First-principles data

Task: estimate the r²SCAN result for SrCo₂B₂N (I4/mmm) (at a pressure of 5 GPa).
Answer: lattice constant a 3.577 Å, lattice constant c 10.02 Å, density 6.250 g/cm³, mean distance to the nearest neighbour 1.836 Å and mean distance from the Co site to its 4 nearest neighbours 2.080 Å

Q: What does HSE give for CuYTe2 (R3m)?
A: The computed smallest direct gap is 1.451 eV and the hole mass (harmonic mean over directions) is 0.349 m_e.

Task: estimate the GGA-PBEsol result for MgZr₂Sn (P4/mmm).
Answer: bulk modulus 94 GPa

Q: What does HSE give for Pd₃In₂ (I4/mmm) (at the lattice parameters of Pd₃Al₂)?
A: The computed band gap is 0.00 eV.

Q: What does r²SCAN give for V2Pt3Zn (P4/mmm)?
A: The lattice constant a is 2.729 Å, the lattice constant c is 11.33 Å, the density is 14.81 g/cm³, the mean distance to the nearest neighbour is 2.682 Å and the mean distance from V to its 12 nearest neighbours is 2.705 Å.

Q: What does HSE give for GaAl₂P₂Sb (Imm2) (at the lattice parameters of GaAl₂P₂As)?
A: The computed smallest direct gap is 1.436 eV.

Task: estimate the r²SCAN result for hcp Mg (P63/mmc).
Answer: resistivity from phonons at 300 K (in the basal plane) 4.306 μΩ cm, resistivity from phonons at 300 K (along c) 3.809 μΩ cm, electron-phonon coupling constant λ 0.228 and electrons' mean free path at 300 K 26.75 nm
In experiments on Mg (P63/mmc), the resistivity is 4.5 μΩ cm (hcp, in the basal plane, 293 K), the resistivity is 3.94 μΩ cm (single crystal, along c, 300 K) and the electron–phonon coupling constant is 0.29 (hcp, tunnelling, proximity tunnel effect).

Q: What does DFT-LDA give for Y2In (P63/mmc)?
A: The computed band gap is 0.00 eV.

Q: What does MACE-MPA-0 (machine-learned potential) give for SrCaCu₂Ga₂ (P3̄m1)?
A: The lowest optical phonon at the zone centre (negative if imaginary) is 67.53 cm⁻¹.

Q: What does r²SCAN give for IrSiTe (P21/c)?
A: The computed band gap is 1.12 eV.

Q: What does SevenNet-0+D3(BJ) (machine-learned potential) give for Ca2BiSbO6 (C2/m)?
A: The volume is 14.0 Å³/atom.

Q: What does r2SCAN+rVV10 give for K2TaBiO6 (Fm-3m) (remark: doubtful)?
A: The hole mass (harmonic mean over directions) is 1.404 m_e.

Q: What does PET-OMat-S (machine-learned potential) give for NbW₃CN₃ (P3m1)?
A: The formation energy is -0.40 eV/atom.

Q: What does LAK give for WMo₂VC₄ (Pmm2) (remark: doubtful: it includes the strain energy of another functional's geometry)?
A: The formation energy is -0.12 eV/atom.

Q: What does GGA-PBEsol give for NiAl2 (P-3m1)?
A: The resistivity from phonons at 300 K (in the basal plane) is 7.109 μΩ cm, the resistivity from phonons at 300 K (along c) is 6.950 μΩ cm, the electron-phonon coupling constant λ is 0.264 and the electrons' mean free path at 300 K is 14.63 nm.

Q: What does r2SCAN+SOC give for MgRh₂In (Fm3̄m)?
A: The density of states within about 0.2 eV of the Fermi level is 0.320 states/eV per atom.

Task: estimate the optPBE-vdW result for MgSc₄C₂S (P6̄m2).
Answer: density of states within about 0.2 eV of the Fermi level 0.559 states/eV per atom

Task: estimate the r²SCAN result for InAl₃P₂Sb₂ (R3m).
Answer: lattice constant a 4.198 Å, lattice constant c 41.06 Å, density 3.984 g/cm³ and mean distance to the nearest neighbour 2.484 Å

Q: What does GGA-PBEsol give for Ba₄P₂FBr (P2/m)?
A: The formation energy is -1.79 eV/atom.

Task: estimate the GGA-PBEsol result for Ca₂SnGeTe₄ (P2/m).
Answer: computed smallest direct gap 1.053 eV

Task: estimate the GGA-PBEsol result for MgNiP (P-6m2).
Answer: elastic constant C13 53.66 GPa, elastic constant C33 107.5 GPa, elastic constant C44 30.44 GPa, Poisson's ratio (Hill average) 0.306, longitudinal speed of sound in a polycrystal 6.247 km/s and transverse speed of sound in a polycrystal 3.300 km/s

Task: estimate the sX-LDA result for Ba₂WO₄ (I4/mmm).
Answer: computed band gap 0.00 eV

Task: estimate the r²SCAN result for BiCrO₃ (R3c).
Answer: largest spin moment on one atom 2.508 μB
Measurements on BiCrO3 (C2/c) find an ordered moment of 2.55 μB (for Cr, by neutron diffraction).

Task: estimate the TM result for RuTiAl (I4mm).
Answer: density of states within about 0.2 eV of the Fermi level 0.790 states/eV per atom, mean Fermi velocity 2.078 10⁵ m/s, spin polarisation near the Fermi level -2.13 % and largest spin moment on one atom 0.468 μB